Simulation summary

- Si₂Ge₃C (Imm2, no. 44), +1% biaxial strain in the (001) plane: PBEsol lowest optical phonon at the zone centre (negative if imaginary) 91.37 cm⁻¹
- ordered Sn₀.₅Si₀.₅O₂ (I4₁/a, no. 88): PBEsol lowest optical phonon at the zone centre (negative if imaginary) 156.8 cm⁻¹, mean electronic relative permittivity 4.468, long-wavelength refractive index (mean over directions) 2.114, birefringence (extraordinary less ordinary index) 0.016
- MgGeBi₂ (I-42d, no. 122): PBEsol bulk modulus 36 GPa
- SnSiGe2 (P3m1), at 3 GPa: r2SCAN+SOC density of states within about 0.2 eV of the Fermi level 0.058 states/eV per atom
- AlPSiS (P3m1, no. 156): PBEsol on HSE06 bands with spin–orbit coupling electron mobility at 300 K (mean over directions) 70.32 cm²/(V s), electron mobility at 300 K (in the basal plane) 64.12 cm²/(V s), electron mobility at 300 K (along c) 82.73 cm²/(V s), hole mobility at 300 K (mean over directions) 69.64 cm²/(V s), hole mobility at 300 K (in the basal plane) 15.67 cm²/(V s), hole mobility at 300 K (along c) 177.6 cm²/(V s)
- Ru₂C (Pnnm, no. 58): r²SCAN volume 11.3 Å³ per atom
- In₄Sr₃O₉ (R3, no. 146): SevenNet-0 (machine-learned potential) shear modulus (Hill average) 41.39 GPa, Young's modulus (Hill average) 111.1 GPa, elastic constant C11 190.2 GPa, elastic constant C12 101.1 GPa, elastic constant C13 65.05 GPa, elastic constant C33 209.3 GPa
- ZnHg₂CdTe₄ (R3m, no. 160): rev-vdW-DF2 calculated band gap 0.00 eV
- Ni₂LaAsN (Cmcm, no. 63): LDA (remark: doubtful: it includes the strain energy of another functional's geometry) formation energy -0.88 eV per atom
- TiNbCN (I-4m2): PET-MAD-S 1.6 (machine-learned potential) lowest optical phonon at the zone centre (negative if imaginary) 134.5 cm⁻¹
- In₂CaBaAsP (C2/m, no. 12): HSE06 formation energy -0.74 eV per atom
- Ta2Si (P63/mmc): vdW-DF3-opt2 volume 16.2 Å³ per atom
- Pt2CuLi (Fm-3m): r²SCAN volume 13.1 Å³ per atom
- Ca₂CN₂F₂ (P-3m1, no. 164): HSE06+BSE binding energy of the lowest direct exciton 1.275 eV, refractive index at 589 nm with excitons 1.706
- RbBrCl2 (R-3m): HISS elastic Debye temperature 128.5 K
- Al₂MgO₄ spinel (Fd-3m, no. 227): rMGGAC calculated smallest direct gap 6.564 eV
- Sn₂K₂TeSe₅ (P1, no. 1): M06-2X calculated band gap 4.36 eV
- Sb2SSe2 (C2/m): HSE06+D3(BJ) calculated band gap 0.97 eV [observed: Sb2SSe2 (alloy, Pnma): band gap = 1.25 eV (nanostructure, optical absorption)]
- half-Heusler RhScTe: LDA formation energy -1.14 eV per atom
- ordered PbS₀.₂₅Se₀.₇₅ (R-3m, no. 166): PBEsol volume 27.7 Å³ per atom
- Lu₃AcO₆ (Cm, no. 8): PBEsol formation energy -3.46 eV per atom
- GaAgSeTe (I2₁2₁2₁, no. 24): r²SCAN formation energy -0.43 eV per atom
- ordered Hf₀.₅Zr₀.₅Mo (P4/mmm, no. 123): HISS+SOC density of states within about 0.2 eV of the Fermi level 1.186 states/eV per atom, mean Fermi velocity 4.682 10⁵ m/s
- RbBrF₂ (P6₃/mmc, no. 194): vdW-DF3-opt2 calculated smallest direct gap 2.624 eV